Computed values

| Formula | Space group | System | expt. | Theory | Remark | Result |
|---|---|---|---|---|---|---|
| AlB2-type magnesium diboride | - | - | volume 9.68 Å³/atom (diffraction) | r2SCAN | - | volume 9.6 Å³/atom |
| Cd4P2I3 | Pbca | - | volume 28.83 Å³/atom (diffraction) | HSEsol | - | volume 28.3 Å³/atom |
| orthorhombic sodium borofluoride | - | based on the r2SCAN crystal structure | - | AFQMC | - | cohesive energy 4.93 eV per atom |
| NbPt3 | P2_1/m | - | volume 15.35 Å³/atom (diffraction) | AM05 | - | volume 15.3 Å³/atom |
| chalcopyrite copper thiogallate | I-42d | - | bulk modulus 96 GPa (gallite, isothermal, static compression) | r2SCAN0 | - | bulk modulus 85 GPa |
| hexagonal close-packed elemental thallium | - | - | a = 3.456 Å (α hexagonal) | r2SCAN | - | lattice constant a 3.540 Å; lattice constant c 5.548 Å |
| millerite (nickel sulphide) | - | - | volume 13.96 Å³/atom (diffraction) | optB88-vdW | - | volume 14.0 Å³/atom |
| face-centered cubic platinum | - | - | shear modulus 60.9 GPa (annealed), Young's modulus 165 GPa (fcc, 298 K, annealed), Poisson's ratio 0.39 (fcc, 293 K), C11 348.7 GPa (single crystal, 300 K, inelastic X-ray scattering), C12 250.7 GPa (cubic, single crystal) | rVV10 | - | isotropic shear modulus 45.6 GPa; isotropic Young's modulus 128 GPa; isotropic Poisson's ratio 0.406; elastic constant C11 278 GPa; elastic constant C12 203 GPa; elastic constant C13 203 GPa |
| cubic disilver tungstate | - | - | a = 9.35 Å (powder) | B3LYP | - | lattice constant a 9.552 Å |
| CoTiO3 | R-3 | - | formation enthalpy -1207.5 kJ/mol (trigonal, 298 K) | MS2 | - | energy of formation -2.35 eV/atom |
| Heusler Co2MnSi | Fm-3m | - | formation enthalpy -169 kJ/mol (at 298 K, by direct synthesis calorimetry) | vdW-DF3-opt2 | - | energy of formation -0.42 eV/atom |
| Tl4Ta2S11 | P-1 | - | - | r2SCAN | - | cohesive energy 4.02 eV per atom |
| SeCl4 | C2/c | - | - | r2SCAN | - | cohesive energy 1.99 eV per atom |
| ferberite (ferrous tungstate) | P2/c | - | volume 11.66 Å³/atom (diffraction) | PBE | - | volume 11.2 Å³/atom |
| cubic BaZrO3 | Pm-3m | - | shear modulus 103 GPa (cubic perovskite), Young's modulus 240.5 GPa (polycrystal, 96% dense, 298 K), Poisson's ratio 0.237 (polycrystal, 96% dense, 298 K) | vdW-DF3-opt2 | - | isotropic shear modulus 98.1 GPa; isotropic Young's modulus 244 GPa; isotropic Poisson's ratio 0.245; elastic constant C11 317 GPa; elastic constant C12 80.9 GPa; elastic constant C13 80.9 GPa |
| perovskite calcium metastannate | - | - | - | HSE06+D3 | - | elastic constant C33 278 GPa; elastic constant C44 84.7 GPa; elastic constant C66 104 GPa |
| thortveitite-type dimanganese diphosphate | - | - | - | r2SCAN0 | - | spin moment of Mn 4.29 μB |
| silver orthomolybdate | Fd-3m | - | volume 14.45 Å³/atom (298 K, diffraction) | HSEsol | - | volume 14.1 Å³/atom |
| CePO4 | P21/c | - | - | HSEsol | - | calculated band gap 4.47 eV |
| CdCl2-type nickelous iodide | - | - | - | HSEsol | - | volume 29.9 Å³/atom |
| lithium azide | C2/m | - | - | PBE0 | - | calculated band gap 5.83 eV |
| cubic zirconium tungstate | P2_13 | - | - | r2SCAN | - | cohesive energy 6.69 eV per atom |
| kagome-staircase nickel orthovanadate | - | - | - | r2SCAN+rVV10 | - | isotropic shear modulus 72.5 GPa; isotropic Young's modulus 187 GPa; isotropic Poisson's ratio 0.292; elastic constant C11 240 GPa; elastic constant C12 103 GPa; elastic constant C13 98.7 GPa |
| trinickel diborate | Pnnm | - | - | revPBE | - | spin moment of Ni 1.57 μB |
| LuCoC2 | Amm2 | - | - | B3LYP | - | net moment 0.00 μB/atom |
| beta-Ga2O3 | C2/m | - | - | AM05 | - | elastic constant C33 324 GPa; elastic constant C44 49.4 GPa; elastic constant C66 92.2 GPa |
| cadmium dichloride | R-3m | r2SCAN+rVV10 optimized structure | band gap 6.4 eV (single crystal, near-normal-incidence reflectance) | G₀W₀@r2SCAN, plus r2SCAN's shift by spin-orbit coupling | - | calculated least direct gap 6.11 eV |
| calcium difluoride | Fm-3m | - | C44 33.9 GPa (fluorite, single crystal, 298 K), C66 33.8 GPa (fluorite, single crystal) | rev-vdW-DF2 | - | elastic constant C33 163 GPa; elastic constant C44 32.1 GPa; elastic constant C66 32.1 GPa |
| spinel cadmium indium oxide | Fd-3m | - | a = 9.167 Å (spinel) | r2SCAN | - | lattice constant a 9.201 Å |
| B2 cobalt monoaluminide | Pm-3m | - | a = 2.86 Å | r2SCAN+D3 | - | lattice constant a 2.818 Å |
| barium nickel tetrafluoride | Cmc2_1 | based on the r2SCAN crystal structure | - | HSE06 | on the structure from r²SCAN, of the electrons alone, at long wavelengths | refractive index 1.55; birefringence 0.0402 |
| HfAg | P4/nmm | - | - | vdW-DF3-opt2 | - | lattice constant a 3.412 Å; lattice constant c 6.564 Å |